ZnO (zinc(II) oxide) in I4cm, (110) surface, t_film = 9.0 Å | DFT (LDA) (remark: doubtful: it includes the strain energy of another functional's geometry) | surface energy: 1.11 J/m2
Pt2Sn5(10-11) surface in R-3m, t_film = 3.9 Å | DFT-HSE06 | density of states within about 0.2 eV of the Fermi level: 0.427 states/eV per atom
SrRuSi2, (010) film, around 8 Å in thickness, indices relative to the ordered structure's axes, outermost Ru exchanged for Co | DFT-HSE06 | calculated band gap: 0.00 eV
BeZn3Se4 in R3m | DFT-r2SCAN | energy of formation: -0.84 eV/atom
Pt4CuSn in C2/m | BEEF-vdW (remark: doubtful: it includes the strain energy of another functional's geometry) | energy of formation: -0.20 eV/atom
V2Cr2GaSe8 in Imm2, (110) surface, 10.1 Å film | HSEsol | largest spin moment on one atom: 3.099 μB
Ca2RhPd3Ge4 in P-4m2, substitutional Li impurity at the Pd site (5-fold site), 16.7% Li doping | DFT-r2SCAN (remark: doubtful: the k-mesh, or the interpolation on it, may be too coarse) | lattice constant a: 4.156 Å | lattice constant c: 10.63 Å
TaWCr2 in P4/mmm, neutral N interstitial, 32-atom cell | DFT-HSE06 | density of states within about 0.4 eV of the Fermi level: 0.477 states/eV per atom
thortveitite-type Mn2P2O7 in C2/m, Bi substituting for Mn, 1 in 8 | PBEsol+DMFT (remark: not the ground state) | largest lasting moment of a d shell in the paramagnet: 4.887 μB | largest instantaneous moment of a d shell: 4.898 μB
HfMnInS3 in Cmcm, neutral missing S atom (4-fold site), 36-atom host supercell, chemical potentials taken from the elemental phases | r2SCAN+rVV10 (remark: not the ground state; doubtful: it includes the strain energy of another functional's geometry) | defect formation energy: 4.00 eV
NbPd14Au in P4/mmm | DFT-PBEsol | density of states within about 0.4 eV of the Fermi level: 1.115 states/eV per atom
Sr2SnO4 (strontium orthostannate) in Cmce, (110) surface, t_film = 13.0 Å | r2SCAN+D3(BJ) | calculated smallest direct gap: 3.013 eV; vs measured: bulk Sr2SnO4 (Cmce): optical gap = 4.6 eV (roughly, at an unstated temperature, by optical absorption)
RhNi3 in I4/mmm, (100) surface, 3.5 Å film | DFT-PBEsol | mean distance to the nearest neighbour: 2.397 Å | distance between the film's outermost nuclei: 1.822 Å | shortest distance between two atoms: 2.371 Å
RbKCl2 in Fm-3m, (110) surface, 5.4 Å film | DFT-HSE06 | calculated band gap: 5.36 eV
Ba3MnSn2O9 in P-3m1, neutral missing Sn atom, 30-atom host supercell, chemical potentials taken from the elemental phases | DFT-HSE06 (remark: doubtful: it includes the strain energy of another functional's geometry) | defect formation energy: 10.28 eV
HfTe5 in Cmcm, W substituting for Hf, 1 in 6 | DFT-PBEsol (remark: doubtful: the moment doesn't fit the electron count, so bands are partly filled on this k-mesh) | net spin moment of the cell: 0.783 μB | largest spin moment on one atom: 0.687 μB
Y2NiZn in Fm-3m, (110) surface, 12.1 Å film | DFT-HSE06 (remark: doubtful: it includes the strain energy of another functional's geometry) | surface energy: 1.06 J/m2
SrNbIr2Al in I-4m2, substitutional W impurity at the Nb site, substitution level 1/5 | DFT-r2SCAN | lattice constant a: 4.268 Å | lattice constant c: 10.97 Å | mean distance from the doped site to its 4 nearest neighbours: 2.529 Å | change in volume per atom: -0.507 %
AuInTe2 in Pccm, sheet, 4L | HSE06+D3 | calculated band gap: 1.60 eV
Sr2NiGe2 in C2/m, neutral missing Ni atom, supercell of 30 atoms | DFT-HSE06 | density of states within about 0.4 eV of the Fermi level: 0.440 states/eV per atom
Mo2N3(010) surface in Cm, t_film = 4.3 Å | DFT-HSE06 | calculated band gap: 0.25 eV
lacunar spinel V4GaSe8 in F-43m | MACE-MPA-0 (machine-learned potential) | volume: 20.8 Å³/atom; vs measured: volume = 20.02 Å³/atom (diffraction)
1T-titanium(IV) sulfide | rVV10 | density of states within about 0.4 eV of the Fermi level: 0.245 states/eV per atom
ordered AlP0.6As0.4 in Cm, substitutional Sb impurity at the P site (site 2 of 3), substitution level 1/15 | DD-RSH-CAM+SOC | calculated widest gap near the Fermi level: 2.098 eV | calculated gap between filled and empty levels: 2.098 eV